First-principles data

* ZnRh2Nb (I4/mmm): DFT-LDA (remark: doubtful: it includes the strain energy of another functional's geometry) ΔE_f -0.53 eV atom⁻¹
* TiMo2Se6 (C2/m): rev-vdW-DF2 ΔE_f -0.73 eV atom⁻¹
* TiSn3Se8, sheet, +1.5% uniaxial strain in its plane, at right angles to a shortest lattice vector: MS0 theoretical bandgap energy 0.23 eV
* Sc5Ag4In (P4/mmm), +0.75% biaxial strain in the (001) plane: r2SCAN meta-GGA average DOS within approximately ±0.2 eV of the Fermi level 0.727 states/eV per atom, energy relative to the unstrained structure 0.662 meV per atom, average in-plane stress (tensile positive) 0.733 GPa
* Pb2NaYS4 (P2/m): WC electron effective mass m* 0.33 mₑ
* Al2Sc3Y3N8 (R3m), -0.75% [1-100] uniaxial strain: DFT (PBEsol) V/N 11.6 Å³ per atom
* tetragonal zirconium(IV) oxide, +1.5% [001]/[110] shear strain: DFT (PBEsol) energy relative to the unstrained structure 0.257 meV per atom, shear stress component 0.513 GPa
* CuIr2Zr3 (Cmmm), -4.5% [001] uniaxial strain, lateral dimensions fixed: MGGAC theoretical bandgap energy 0.00 eV
* BiIn2Cu3 (Amm2): r2SCAN meta-GGA lattice parameter a 4.238 Å, unit-cell edge length b 4.238 Å, lattice constant c 13.13 Å, density ρ 8.859 g/cc, average distance from each atom to its closest neighbor 2.643 Å
* Cu2Co5Ru (P-6m2): DFT (PBEsol) net magnetization 1.01 μB/atom
* TaRb3SeTe3 (Cm), Cm-type order, 47% pairs of dissimilar atoms: PET-OMat-S (machine-learned potential) V/N 43.8 Å³ per atom
* MoSiGe (P3212), +1.5% biaxial strain in the (11-20) plane: r2SCAN meta-GGA lattice strain Δd/d_0 of the (11-20) planes -0.758 %
* Pt2Ta2SiGe (Pm): MACE-MPA-0 (machine-learned potential) V/N 16.2 Å³ per atom
* SnZn3Ir4 (I4/mmm): SCAN+rVV10 ΔE_f -0.15 eV atom⁻¹
* BaMnBi2O8 (C2/m): MACE-MPA-0 (machine-learned potential) lowest Γ-point phonon frequency excluding acoustic modes (imaginary reported as negative) -67.91 cm-1
* FeRuBa2O6 (I4/mmm): r2SCAN meta-GGA largest on-site spin moment 4.035 Bohr magnetons
* Au9CrSc2 (P4/mmm): PET-OMat-S (machine-learned potential) (remark: without LO-TO splitting) maximum zone-center phonon frequency (no LO-TO splitting) 193 cm-1
* Sn2Si4C5Ge (Pmm2), at 10 GPa: r2SCAN+SOC average DOS within approximately ±0.4 eV of the Fermi level 0.077 states/eV per atom
* Ga4SnS7 (Pc): r2SCAN meta-GGA lattice parameter a 7.305 Å, unit-cell edge length b 6.412 Å, lattice constant c 12.50 Å, density ρ 3.676 g/cc, average distance from each atom to its closest neighbor 2.294 Å, β (conventional cell) 106.4 deg [experiment: a = 7.269, b = 6.361, c = 12.408 Å (293 K, X-ray diffraction, on the paper's own axes), density = 3.757 g/cm³ (monoclinic, calculated from X-ray cell)]
* Lu3NiGa2In3 (P-62m): HSE06 hybrid DFT theoretical bandgap energy 0.00 eV
* ReCl6 (P-31m), -2% biaxial strain in the (0001) plane: PBEsol+SOC theoretical bandgap energy 0.00 eV
* BiCuCa (P63mc): BLYP theoretical bandgap energy 0.00 eV
* tetragonal rutile tin(IV) oxide, +0.75% [110]/[001] shear strain: DD-r2SCANH theoretical E_g (direct) 3.856 eV [experiment: unstrained SnO2 (P42/mnm): band gap = 3.6 eV (300 K, optical)]
* Al2Ru (I4/mmm), +1% [001] uniaxial strain, lateral dimensions fixed: SG4 energy relative to the unstrained structure 1.108 meV per atom, stress along the uniaxial loading direction (positive for tension) 2.719 GPa
* Ag2Rh5 (I4/mmm): PBEsol+DMFT largest long-lived d-shell local moment in the paramagnetic state 0.185 Bohr magnetons, instantaneous d-shell moment (maximum over sites) 1.328 Bohr magnetons, quasi-particle mass in units of the bare band mass 1.245
* NiFe2Mn (P4/mmm): DFT (PBEsol) (remark: doubtful) orbital magnetic moment of the most magnetic element 0.044 Bohr magnetons
* Al7NAs6 (R3m): DFT (PBEsol) ΔE_f -0.39 eV atom⁻¹
* GaIn2Zn2Ge (P-1), P-1-type order, 67% pairs of dissimilar atoms: HSE06 hybrid DFT theoretical bandgap energy 0.00 eV
* AlGeTaO6 (P42nm): mBJ hole effective mass m_h* harmonically averaged over directions 1.855 mₑ
* IrMn3Hf2 (R-3m), 120° spin configuration: AM05 average DOS within approximately ±0.2 eV of the Fermi level 1.177 states/eV per atom, largest on-site spin moment 1.175 Bohr magnetons
* GaAuZn2Se4 (Amm2): r2SCAN meta-GGA V/N 24.1 Å³ per atom
* Co2Si (P-62m): r2SCAN meta-GGA net magnetization 0.74 μB/atom